Computed values

According to r²SCAN, the neutral Kr_i defect in Cs3YF6 (P-1) (supercell size: 30 atoms, reference: pure elements) has a defect formation enthalpy ΔH_f of 1.2 eV. According to r²SCAN, a Sc2PdGa3(10-10) slab (P63/mmc) (film thickness 13.7 Å) has an E_surf of 1.2 J/m2. According to r²SCAN, the neutral Vac_Gd defect (site 2 of 4) in Sr3Gd4O9 (R3) (32 atoms/cell) has a total spin magnetic moment of the cell of 46 μ_B and a maximum atom-resolved spin moment of 6.757 μ_B. According to HSE06, Mg2CdZnTe4 (R3m) has a calculated width of the largest electronic gap close to E_F of 2.065 eV and a calculated HOMO-LUMO gap of 2.065 eV. According to r²SCAN+rVV10, the Ga_Zn defect (8-fold site) in YNiZn4 (P-6m2) (Ga doping level: 8.33%) has a DOS within ~0.4 eV of E_F of 0.467 states/eV per atom. At the PBEsol level, an Y3RhGa3Si2(10-10) slab (P-62m) (film thickness 11.8 Å) shows a DOS within ~0.2 eV of E_F of 0.446 states/eV per atom. When Gd2CuO4 (I4/mmm) is measured, a = 3.892, c = 11.878 Å (295 K, X-ray diffraction). At the PBEsol level, Gd2CuO4 (I4/mmm) shows a unit-cell parameter a of 3.853 Å, a c-axis lattice parameter of 11.79 Å, a D_calc of 8.390 g/cm^3, a mean distance to the closest neighbouring atom of 2.116 Å and a min. internuclear distance of 1.927 Å. At the MACE-MPA-0 (machine-learned potential) level, Mn2FePd3Ni3 (R32) (remark: not the ground state) shows a V/N of 14 Å³/atom.